According to HSE06 hybrid DFT, a neutral Ag monovacancy (V_Ag) in Sr₂AgGe₂ (C2/m) (calculated in a cell of 30 atoms) has a density of states within about 0.4 eV of the Fermi level of 0.361 states/eV per atom. According to CAM-B3LYP, a neutral N monovacancy (V_N) (site 3 of 3) in SrLa₂P₂N₆ (P1̄) (calculated in a cell of 33 atoms) (remark: doubtful) has a calculated widest gap near the Fermi level of 3.130 eV. At the r²SCAN+D3(BJ)-ATM level, Sr₂Cu₃Al₆ (P6̄2m) (remark: doubtful) shows a density of states within about 0.4 eV of the Fermi level of 0.382 states/eV per atom. According to BLYP, ZrTi₂Al₅ (C2/m) has a density of states within about 0.4 eV of the Fermi level of 0.520 states/eV per atom. At the PBEsol+DMFT level, a substitutional Co impurity at the Sb site (Co_Sb) in SnSb₂Te₄ (R3̄m) (1/8 substitution) shows a largest lasting moment of a d shell in the paramagnet of 0.448 μB and a largest instantaneous moment of a d shell of 1.378 μB. According to AM05, a neutral Cu vacancy in KCuHfS3 (Cmcm) (36-atom cell) (remark: doubtful) has a net spin moment of the cell of 0.000 μB and a largest spin moment on one atom of 0.000 μB. According to r2SCAN meta-GGA, YScC₃N₆ (Cm) (remark: doubtful) has a hole mass (harmonic mean over directions) of 1.401 m_e. According to BEEF-vdW, substitutional Pt (Pt_Sb) in rhombohedral Sb (R3̄m) (1/32 substitution) has a density of states within about 0.4 eV of the Fermi level of 0.326 states/eV per atom. According to r²SCAN+rVV10, a (112̄0)-oriented Ba₆NiCu surface (P3̄1c) (thickness t = 7.6 Å) has a work function of 2.34 eV. According to DFT (PBEsol), a (101̄0)-oriented Ta₂NbP₃ surface (R32) (thickness t = 9.9 Å) has a work function of 4.17 eV. At the r²SCAN+D3(BJ) level, NbTa8 (I4/mmm) shows a volume of 17.8 Å³/atom. Experimentally, CoPt3 (Pm-3m) has an ordered moment of 1.64 μB (for Co, polarized neutron diffraction). At the HSE06 hybrid DFT level, CoPt₃ (Pm3̄m) shows a density of states within about 0.4 eV of the Fermi level of 0.551 states/eV per atom, a spin polarisation near the Fermi level of -1.74 % and a largest spin moment on one atom of 2.480 μB.